First-principles data

We ran r2SCAN on a (-212) slab of BaHfLa<sub>3</sub>O<sub>12</sub>ScY<sub>2</sub> [P-1] and found that its surface energy is 1.18 J/m2. When B2O3 [Cc] is calculated with HSE06, the calculated minimum direct band gap is 8.22 eV. We ran r2SCAN+rVV10 on ZrSiSe4 [P63/mmc] and found that its atomic volume is 25.8 Å3/atom. We ran r2SCAN on ClLi [P6<sub>3</sub>/mmc] and found that its formation energy per atom is -2.05 eV per atom. Experimentally, ClLi (cubic, Fm-3m) has a formation enthalpy of -408.8 kJ/mol (298 K). We ran r2SCAN on O<sub>4</sub>V<sub>3</sub> [Fdd2] and found that its formation energy per atom is -2.53 eV per atom. When Co<sub>4</sub>Ga<sub>8</sub>Li<sub>3</sub>Ni<sub>3</sub> [Cmmm] is calculated with PBEsol, the atomic volume is 11.9 Å3/atom. When CrRh3O6 [R3] is calculated with HSE06, the calculated minimum direct band gap is 2.95 eV and the mass density is 7.42 g cm⁻³. When La<sub>8</sub>O<sub>24</sub>ReTi<sub>5</sub> [R-3] is calculated with r2SCAN+U, the largest site-resolved magnetic moment is 1.32 μ_B, the net magnetization is 0.00 T and the energy gain of the FM state over the most stable alternative spin configuration is -25 meV per magnetic atom. When GeIrF8 [Pc] is calculated with r2SCAN+rVV10 (remark: the magnetic order is undecided), the largest site-resolved magnetic moment is 0.45 μ_B, the net magnetization is 0.10 T and the energy gain of the FM state over the most stable alternative spin configuration is 0.0 meV per magnetic atom. When C<sub>2</sub>Mg<sub>19</sub>N<sub>8</sub>S<sub>2</sub>Te [P6<sub>3</sub>/mmc] is calculated with r2SCAN, the atomic volume is 14.4 Å3/atom. When tetragonal BaCN<sub>2</sub> is calculated with r2SCAN, the B<sub>0</sub> is 63 GPa. As measured, it has a bulk modulus of 69 GPa (tetragonal, powder, 300 K, high-pressure synchrotron X-ray diffraction in diamond anvil cell). When BaLiMgSbTe [Pnma] is calculated with HSE06+D3, the formation energy per atom is -1.22 eV per atom. When O<sub>2</sub>P<sub>2</sub>Sr<sub>5</sub> [P4<sub>2</sub>/mbc] is calculated with r2SCAN, the mass density is 4.03 g cm⁻³, the E<sub>compound</sub> − E<sub>competing</sub> phases is 28 meV atom⁻¹ and the cohesive energy is 4.40 eV per atom. We ran r2SCAN+rVV10 on Se<sub>4</sub>TeTi<sub>2</sub>V [C2/m] and found that its total magnetic moment per atom is 0.06 μB/atom. We ran r2SCAN+U on Mn<sub>2</sub>O<sub>7</sub>V<sub>2</sub> [Fdd2] and found that its energy of the lowest non-altermagnetic order relative to the lowest altermagnetic order is -0.3 meV per magnetic atom. We ran HSE06 on rutile-type O<sub>2</sub>Zr [P4<sub>2</sub>/mnm] and found that its calculated minimum direct band gap is 5.24 eV. In the lab, O2Zr (monoclinic, P21/c) shows a smallest direct gap of 5.3 eV (electron energy loss spectroscopy).